DFT results

compound, space group, system, method, remark, result, observed
Tl2InVF6, Fm-3m, -, DFT (PBEsol), -, ρ_calc 6.495 g/cm^3; mean nearest-neighbour distance 2.239 angstrom; cell length a 8.896 angstrom; mean bond length between the V site and its 6 nearest neighbours 1.938 angstrom, -
4H-Au, P63/mmc, -, MACE-MPA-0 (machine-learned potential), -, lowest ω_opt(Γ) (< 0 if imaginary) 28.61 cm-1, -
gallium(II) sulfide, -, "isolated sheet, at the lattice parameters of GaSe", rSCAN, -, theoretical lowest direct band-gap energy E_dir 1.949 eV, -
rhombohedral rubidium germanium iodide, "R3m, rhombohedral", "(10-10)-plane biaxial strain: +3%, cell clamped out of plane", vdW-DF-cx, "doubtful: the k-mesh, or the interpolation on it, may be too coarse", electron effective mass m* 0.20 m₀, -
rhombohedral CuAuZn2Ge2, "R3m, rhombohedral", -1% axial strain in the [0001] direction, DFT (PBEsol), -, V/N 16.9 A^3/atom, -
cubic Ba2AsSbS6, "Fm-3m, cubic", -, DFT-LDA, -, ρ_calc 4.704 g/cm^3; mean nearest-neighbour distance 2.621 angstrom; cell length a 9.786 angstrom; mean bond length between the As site and its 6 nearest neighbours 2.400 angstrom, -
cubic TlSrHg2, "Fm-3m, cubic", at the lattice parameters of NaSrHg2, DFT (PBEsol), -, D(E) averaged from about 0.2 eV below to about 0.2 eV above EF 0.532 states/eV per atom; mean Fermi velocity ⟨vF⟩ 8.524 10⁵ m/s, -
trigonal Ag2CuAl, "P3m1, trigonal", -0.8% axial strain in the [11-20] direction, EAM (force field), -, "energy difference ΔE with respect to the unstrained lattice 0.340 meV/atom; σ (uniaxial, tension positive) -0.867 GPa", -
trigonal CsRbHfF6, "P3m1, trigonal", -, MACE-MPA-0 (machine-learned potential), -, V/N 19.9 A^3/atom, -
orthorhombic Ga3AlN4, "Pmc21, orthorhombic", +3% axial strain in the [100] direction, DFT (PBE), -, "energy difference ΔE with respect to the unstrained lattice 8.727 meV/atom; σ (uniaxial, tension positive) 8.106 GPa", -
cubic Mg4SnSiO8, "F-43m, cubic", "(001)-plane biaxial strain: -2.4%, cell clamped out of plane", SevenNet-0 (machine-learned potential), -, energy difference ΔE with respect to the unstrained lattice 13.50 meV/atom; average in-plane stress (tensile positive) -8.919 GPa, -
trigonal Ga2TeSe, "P-3m1, trigonal", "biaxial ε∥ = -2%, (0001) plane", DFT-LDA, -, theoretical E_gap 0.55 eV, "GaTe0.5Se0.5 (alloy, monoclinic, C2/m): band gap 1.8 eV (nanostructure, photoluminescence)"
tetragonal Mn2CuAgIn8, "P422, tetragonal", -, DFT (PBEsol), doubtful: it includes the strain energy of another functional's geometry, enthalpy of formation 0.06 eV/atom, -
tetragonal Si3C2Ge, "I-4m2, tetragonal", "biaxial ε∥ = -1.5%, (001) plane", DFT (PBEsol), -, out-of-plane strain ε⊥ for the (001) orientation 1.088 %, -
MnP-type platinum monogermanide, "Pnma, orthorhombic", -, r2SCAN meta-GGA, -, ρ_calc 13.53 g/cm^3; mean nearest-neighbour distance 2.485 angstrom; cell length a 5.777 angstrom; length of lattice vector b 3.705 angstrom; unit cell dimension c 6.141 angstrom; mean bond length between the Pt site and its 10 nearest neighbours 2.752 angstrom, "a = 5.75, b = 3.72, c = 6.11 Å (powder, X-ray diffraction, on the paper's own axes)"
monoclinic Cr3Te4, -, "biaxial ε∥ = -3%, (010) plane", DFT (PBE), -, distance from tellurium to the furthest atom in its first coordination sphere 2.842 angstrom; out-of-plane strain ε⊥ for the (010) orientation 2.405 %, -
V11MnB6C2, P2/m, -, DFT (PBE), -, net magnetization 0.00 μB/atom, -
trigonal As3Ga3N4Sb2, "P3m1, trigonal", under an applied pressure of 1 GPa, DFT-LDA, -, theoretical E_gap 0.00 eV, -
orthorhombic Sn3GeO8, "Immm, orthorhombic", -, r2SCAN meta-GGA, -, orientationally averaged effective hole mass (harmonic average) 1.404 m₀, -
BN, F-43m, -, DFT (PBE), -, V/N 6.0 A^3/atom, volume 5.91 Å³/atom (diffraction)
tetragonal Na2Mn2CS, "P4mm, tetragonal", -, DFT-LDA, -, D(E) averaged from about 0.2 eV below to about 0.2 eV above EF 0.645 states/eV per atom; degree of spin polarisation around EF -31.04 %; max. atomic spin moment ms 1.127 μ_B, -
orthorhombic GeSi3O8, "Pmmm, orthorhombic", shear strain of +2.25% between the [001] and [100] directions, HSE06@PBE, -, theoretical lowest direct band-gap energy E_dir 5.968 eV, -
Sn3Ge2SiN8, C2/m, "+2% uniaxial strain along [001], other dimensions held", DFT (PBEsol), -, electron effective mass m* 0.14 m₀, -
tetragonal RuCu2Al6, "I4/mmm, tetragonal", "biaxial ε∥ = -1.5%, (001) plane", DFT (PBEsol), doubtful, energy difference ΔE with respect to the unstrained lattice 3.679 meV/atom, -
Si2GeO6, C222, -, HSE06@PBE, -, theoretical E_gap 6.40 eV, -
SiSn, F-43m, -, LAK, -, V/N 28.4 A^3/atom, -
cubic LaFeAl2O6, "Fm-3m, cubic", -, r2SCAN meta-GGA, not the ground state, theoretical E_gap 0.00 eV, -
triclinic Ca2CoTe3O9, "P-1, triclinic", -, r2SCAN meta-GGA, -, net magnetization 0.00 μB/atom, -
tetragonal SnSi2Ge3, "I-4m2, tetragonal", "biaxial ε∥ = +0.75%, (001) plane", DFT (PBEsol), -, lowest ω_opt(Γ) (< 0 if imaginary) 61.16 cm-1, -
SnCSi2O8, C2, "+3% biaxial strain in the (010) plane, other dimensions held", CHGNet 0.3.0 (machine-learned potential), -, energy difference ΔE with respect to the unstrained lattice 4.450 meV/atom; average in-plane stress (tensile positive) 1.802 GPa, -
tetragonal CdZn2Te3, "I-4m2, tetragonal", -, DFT (PBEsol), -, V/N 29.9 A^3/atom, -
cubic PtNiSi, "F-43m, cubic", -, DFT (PBEsol), -, enthalpy of formation -0.20 eV/atom, -